Compound  Symmetry  Case  Functional  Remark  Result  expt.
MoTaW2  Cmm2  -  PET-OMat-S (machine-learned potential)  -  lowest zone-centre optic mode frequency (negative when imaginary) 88.62 1/cm  -
HfNbC₂  P4/mmm, #123  -  PBE  -  lowest zone-centre optic mode frequency (negative when imaginary) 187.5 1/cm  -
wurtzite InN  -  -1.2% isotropic strain within the (11-20) plane  PBEsol  -  lowest zone-centre optic mode frequency (negative when imaginary) 82.10 1/cm  -
Ag4Br3Cl  Pm-3m  -  PBEsol  -  lowest zone-centre optic mode frequency (negative when imaginary) 25.97 1/cm  -
AuInO2  R-3m  -  r2SCAN  -  lowest zone-centre optic mode frequency (negative when imaginary) 96.55 1/cm  -
NiAg₃  P4/mmm, #123  -1.5% [110] uniaxial strain  MACE-MPA-0 (machine-learned potential)  -  lowest zone-centre optic mode frequency (negative when imaginary) 74.92 1/cm  -
scacchite (MnCl₂)  -  -  rVV10  not the ground state  lowest zone-centre optic mode frequency (negative when imaginary) 132.7 1/cm  -
CdI2-type PdTe₂  -  -1% [1-100] uniaxial strain  PBEsol  -  lowest zone-centre optic mode frequency (negative when imaginary) 74.83 1/cm  -
rock salt TaC  Fm-3m, #225  (001) in-plane biaxial strain of -3%, no out-of-plane cell relaxation  PBE  -  lowest zone-centre optic mode frequency (negative when imaginary) 525.5 1/cm  -
KScO₂  R-3m, #166  -3% [1-100] uniaxial strain  PET-MAD-S 1.6 (machine-learned potential)  -  lowest zone-centre optic mode frequency (negative when imaginary) 122.3 1/cm  -
ScAlAs2  P3m1  -  LDA  -  lowest zone-centre optic mode frequency (negative when imaginary) 48.37 1/cm  -
InBNP  P3m1, #156  under 4 GPa pressure  PBEsol  -  lowest zone-centre optic mode frequency (negative when imaginary) 124.3 1/cm  -
NbW  Cmmm, #65  in the VW lattice  PBE  -  lowest zone-centre optic mode frequency (negative when imaginary) 196.6 1/cm  -
InGa₂P₃  P3m1, #156  -1.2% isotropic strain within the (11-20) plane  PET-OMAD-S (machine-learned potential)  -  lowest zone-centre optic mode frequency (negative when imaginary) 48.09 1/cm  -
graphite (C)  P6₃/mmc, #194  (0001) in-plane biaxial strain of +3%, no out-of-plane cell relaxation  vdW-DF  doubtful  lowest zone-centre optic mode frequency (negative when imaginary) 28.00 1/cm  -
LiNbO3-type MgSiO₃  -  +2.4% isotropic strain within the (0001) plane  PBE  -  lowest zone-centre optic mode frequency (negative when imaginary) 251.2 1/cm; relative permittivity ε_r (electronic contribution, averaged over directions) 3.450; mean long-wavelength refractive index 1.857; extraordinary minus ordinary refractive index -0.008  unstrained MgSiO3 (Pbca): electronic permittivity 2.66 (along c, 60 K, polarised infrared reflectance); unstrained MgSiO3 (clinoenstatite): refractive index 1.654 (at 589 nm, single value for biaxial crystal); unstrained MgSiO3 (enstatite, Pbca): size of the birefringence 0.009 (single crystal, at 589 nm, natural gem mineral)
fluorite-type CoSi2  Fm-3m  at 6 GPa  PBEsol  -  lowest zone-centre optic mode frequency (negative when imaginary) 361.1 1/cm  -
ScCu₂InO₄  P-3m1, #164  (0001) in-plane biaxial strain of +2%, no out-of-plane cell relaxation  r2SCAN  -  lowest zone-centre optic mode frequency (negative when imaginary) 47.87 1/cm  -
WMoCo₆  P-6m2, #187  -  MACE-MPA-0 (machine-learned potential)  -  lowest zone-centre optic mode frequency (negative when imaginary) 119.7 1/cm  -
SiGe₇  P-43m, #215  -1% isotropic strain within the (110) plane  r2SCAN  -  lowest zone-centre optic mode frequency (negative when imaginary) 80.47 1/cm  -
B₂NP  P3m1, #156  +1% [1-100] uniaxial strain  LDA  -  lowest zone-centre optic mode frequency (negative when imaginary) 267.9 1/cm  -
CaGeSn₂O₆  P4/mmm, #123  -  MACE-MPA-0 (machine-learned potential)  -  lowest zone-centre optic mode frequency (negative when imaginary) -234.0 1/cm  -
R8 Si  -  -0.5% [0001] uniaxial strain  PET-OMAD-S (machine-learned potential)  -  lowest zone-centre optic mode frequency (negative when imaginary) 95.39 1/cm  -
LiMoSe₂  R-3m, #166  -  PET-OMAD-S (machine-learned potential)  -  lowest zone-centre optic mode frequency (negative when imaginary) 157.1 1/cm  -